Compound; Space group; System; Method; Remark; Result; experiment
MnAu₆Zn; Cmcm; -; r2SCAN; -; "mass per unit volume 16.06 g/cm3; energy above the convex hull of competing phases 22 meV per atom; E_coh 3.33 eV per atom; DOS at the Fermi level 0.24 per eV per atom"; -
Cr₂IrSe₅; C2/c; -; r²SCAN+rVV10; -; atomic volume 19.4 Å³ per atom; -
Cd8O7Te; Fm-3m; -; r2SCAN; -; "shear modulus 39 GPa; elastic modulus 106 GPa"; -
Zr3C2Sb; P63/mmc; -; r2SCAN; -; "shear modulus 85 GPa; elastic modulus 218 GPa"; -
Bi₂MnSnS₆; P2₁; -; r²SCAN+rVV10; -; formation enthalpy -0.56 eV per atom; -
Ge3C3Sb2; P3; -; r²SCAN+rVV10; -; atomic volume 20.2 Å³ per atom; -
AlNb₂N₃; P6₃/mmc; (101̄0) slab; r2SCAN; -; surface energy σ 2.46 J/m2; -
Ca4Cu2ZnSn5; Pm; -; r2SCAN; -; B0 53 GPa; -
YBO₃; R3̄c; -; r²SCAN+U; -; atomic volume 11.9 Å³ per atom; YBO3 (Cmcm): volume 10.89 Å³/atom (diffraction)
MgAl₂Se₄ spinel; -; -; r2SCAN; -; formation enthalpy -1.12 eV per atom; -
CuHfO₃; P6₃/mmc; -; r²SCAN+U; -; formation enthalpy -2.42 eV per atom; -
Sc₄CoRu₇Sb₄; P4̄3m; double counting: fixed, bands: r2scan, kelvin: 600; r²SCAN+DMFT at 600 K with a fixed double counting, paramagnetic; -; "gap in the paramagnetic DMFT spectral function 0.0 eV; largest long-time local moment (z component, paramagnetic DMFT) 0.69 μB; largest unscreened (instantaneous) local moment along one axis within DMFT 1.44 μB"; -
CaCeEuYBi₂Au₂O₁₂; P1; -; PBEsol; -; "mass per unit volume 8.34 g/cm3; energy above the convex hull of competing phases 54 meV per atom; DOS at the Fermi level 0.37 per eV per atom"; -
Ba2(VO)3(PF6)F12; R32; no spin; HSE06; -; computed energy gap 5.85 eV; -
Al₂WN₄; Cmmm; -; r2SCAN; -; net magnetization 0.00 μ_B/atom; -
AlSn₃Sb₃; P3̄m1; -; r²SCAN+rVV10; -; "mass per unit volume 5.91 g/cm3; energy above the convex hull of competing phases 30 meV per atom; E_coh 3.26 eV per atom; DOS at the Fermi level 0.23 per eV per atom"; -
Ag2RuCO2F6; P-1; -; r2SCAN; the magnetic order is undecided; "maximum local moment m_max 1.17 μB; magnetization 0.12 T; energy change from FM to the most stable non-FM ordering 1 meV per magnetic atom"; -
triclinic RbNbO₃; -; -; r2SCAN; -; atomic volume 17.5 Å³ per atom; volume 17.27 Å³/atom (diffraction)
K2CuTiO4; P-4n2; -; r²SCAN+rVV10; -; "mass per unit volume 3.26 g/cm3; energy above the convex hull of competing phases 131 meV per atom; E_coh 4.87 eV per atom"; -
ponomarevite (K₄Cu₄OCl₁₀); -; -; r²SCAN+U; -; energy of the lowest non-altermagnetic order relative to the lowest altermagnetic order -0.1 meV per magnetic atom; -
ScF₃; P6̄2c; -; r2SCAN; -; computed smallest direct band-gap energy Eg,dir 6.69 eV; -
Nb₂Fe₃Co; R3̄m; -; r2SCAN; -; atomic volume 13.6 Å³ per atom; -
Si₃S₇; P1; -; r²SCAN+rVV10; -; atomic volume 24.0 Å³ per atom; -
LiMgSc₅V₂N₈; P2/m; (001) slab; r2SCAN; -; work function Φ 2.96 eV; -
NaTaN₂; R3̄m; -; r2SCAN; -; atomic volume 11.9 Å³ per atom; -
Mg₂ZrB₄O₁₀; Pc; -; r2SCAN; -; formation enthalpy -2.91 eV per atom; -
BiRuO4; C2/c; -; r²SCAN+rVV10; -; atomic volume 12.2 Å³ per atom; -
BeGe₂Sb₂; C2/m; -; r2SCAN; -; "shear modulus 44 GPa; elastic modulus 105 GPa"; -
Hf₂TeO₆; P1̄; -; r²SCAN+rVV10; -; formation enthalpy -2.93 eV per atom; -
Ni₂Pd₇Te; P3̄; -; PBEsol; -; B0 187 GPa; -
majindeite (Mg₂Mo₃O₈); -; -; r²SCAN+U; -; "shear modulus 85 GPa; elastic modulus 219 GPa"; -
TiNbMn₄Sb₂; P4/mmm; -; r2SCAN; -; "shear modulus 36 GPa; elastic modulus 91 GPa"; -